First-principles data

With r2SCAN meta-GGA, we obtain for KScO2 (I-42d) a formation energy of -2.92 eV per atom.
Calculations on TiSbO2(CO3) (P21/m) with r2SCAN+U+rVV10 yield a V/N of 12.9 A^3/atom.
With r2SCAN meta-GGA, we obtain for Ta₇Ge (F4₁32) (non-spin-polarized) a density of 15.77 g/cm3, a cohesion energy of 7.60 eV per atom and a total density of states (TDOS) at EF of 0.866 per eV per atom.
With r2SCAN meta-GGA, we obtain for BaZr₄Si₂ (P1̄) (remark: the magnetic order is undecided) a magnetic moment of 0.00 μB per atom.
Calculations on Ni₂Fe₃Te₃ (Cmcm) with r2SCAN meta-GGA yield a magnetic moment of 0.00 μB per atom.
As measured, FeN (F-43m) has a volume of 9.99 Å³/atom (diffraction). With r2SCAN meta-GGA, we obtain for FeN (P6₃/mmc) a V/N of 10.8 A^3/atom.
With r2SCAN meta-GGA, we obtain for PdHf2O6 (Pca21) a density of 9.20 g/cm3, an E_hull (compound itself excluded from the hull) of 53 meV/atom and a cohesion energy of 6.39 eV per atom.
Experimentally, V2O5 (Pmmn) has a density of 3.35 g/cm³ (298 K) and a cohesive energy of 5.56 eV per atom. Calculations on V₂O₅ (C2/m) with r2SCAN+rVV10 yield a density of 3.50 g/cm3, an E_hull (compound itself excluded from the hull) of 8 meV/atom and a cohesion energy of 5.94 eV per atom.